Simulation summary

Crystal	Symmetry	Case	Functional	Remark	E$_{vac}$ − E$_{CBM}$ [eV]	experimental value
ordered Sn$_{0.5}$Ge$_{0.5}$S$_{0.5}$Se$_{0.5}$	R3m	(11$\bar{2}$0) surface plane, 8.0 Å film	DFT-LDA	-	4.1	-
S5 Se1 Sn2 Zr1	-	two-dimensional crystal	HSE03	doubtful	5.5	-
wurtzite InN	P6$_3$mc	(11$\bar{2}$0) surface plane, 3.6 Å film	DFT (PBEsol)	-	4.5	InN (P63mc): electron affinity 5.7 eV
In1 N3 Sc2	Immm	(010) surface plane, 6.8 Å film	DFT-LDA	-	3.3	-
CuCrAsBr	R3m	(11-20) surface, 5.6 Å film	DFT (PBE)	-	3.7	-
Cl1 Li4 N1	R$\bar{3}$m	(11$\bar{2}$0) surface plane, 5.4 Å film	revPBE	-	1.0	-
In2PAs	R3m	(11-20) surface, 8.6 Å film	PBE+D3(BJ)	-	3.8	-
As4 Cd1 S1 Y4	R3m	(11$\bar{2}$0) surface plane, 9.0 Å film	DFT-LDA	-	3.6	-
SiGe	Imm2	(010) surface, 19.4 Å film, hydrogen-capped	HSE06 hybrid DFT	-	3.7	-
Cu1 O3 Ta1	R$\bar{3}$c	(11$\bar{2}$0) surface plane, 7.8 Å film	RPBE	-	4.0	-
wurtzite ZnSe	P6$_3$mc	(11$\bar{2}$0) surface plane, 4.0 Å film	DFT-LDA	-	3.1	ZnSe (F-43m): electron affinity 4.09 eV (approximate value)
Ge1 N2 O1 Si1	P2$_1$	(001) surface plane, 9.6 Å film	HSE06@PBE	-	3.3	-
Sb2 Te3	R$\bar{3}$m	two-dimensional crystal, 1 layer	r²SCAN+rVV10	-	4.1	-
Pt1 S2	P$\bar{3}$m1	two-dimensional crystal, 1 layer	r2SCAN meta-GGA	-	4.6	-
beta-Si3N4	P63/m	(0001) surface, 4.4 Å film	PBE0@PBE	-	3.7	Si3N4 (amorphous): electron affinity 2.1 eV
TiSnO4	I-4m2	(100) surface, 3.8 Å film	DFT-LDA	-	5.1	-
Al1 Ga1 In1 Sb3	P3m1	(11$\bar{2}$0) surface plane, 6.6 Å film	PW91	-	4.7	-
CaMgTe2	P3m1	(11-20) surface, 9.5 Å film	LAK	-	2.6	-
Mo1 S4 Se2 W2	Cm	two-dimensional crystal, 2 layers	DFT (PBE)	doubtful	3.8	-
α-cristobalite GeO$_2$	-	(100) surface plane, 5.0 Å film	DFT (PBE)	-	4.8	-
beta-PbO	-	two-dimensional crystal, 2 layers	PBE+D3(BJ)	-	2.3	-
O2 Si1	Cc	(010) surface plane, 13.2 Å film	DFT (PBE)	-	5.0	O2 Si1 (phase not stated): electron affinity 0.9 eV
ordered Sb$_2$Se$_{1.5}$Te$_{0.25}$S$_{1.25}$	-	two-dimensional crystal	HSE06 hybrid DFT	-	4.2	-
antifluorite Na$_2$Se	-	(110) surface plane, 9.7 Å film	HSE06@PBE	-	2.4	-
NaCuSe	P4/nmm	(100) surface, 4.0 Å film	PBE+D4	-	2.7	-
Ga1 Se2 Tl1	I4/mcm	(100) surface plane, 11.7 Å film	r2SCAN meta-GGA	-	4.8	-
rock-salt NaCl	Fm$\bar{3}$m	(110) surface plane, 12.1 Å film	PBE+D3(BJ)	-	2.0	NaCl (Fm-3m): electron affinity 0.8 eV (published photoelectric threshold minus luminescence-excitation gap)
BC8 Si	-	(001) surface plane, 13.3 Å film, hydrogen-capped	r2SCAN meta-GGA	-	4.1	-
2H-SiC	-	(10$\bar{1}$0) surface plane, 5.3 Å film, hydrogen-capped	PBEsol+D3	-	1.8	-
ordered W$_{0.5}$Mo$_{0.5}$Te$_2$	C2/m	two-dimensional crystal, 1 layer	HSE06@PBE	-	3.3	-
Cd1 O3 Sn1	-	(0001) slab, about 15 Å thick (on the ordered crystal's own axes), with Zn for the outermost Cd	HSE06@PBE	-	5.0	-
zinc-blende CuCl	-	(110) surface plane, 9.4 Å film	DFT (PBE)	-	4.1	-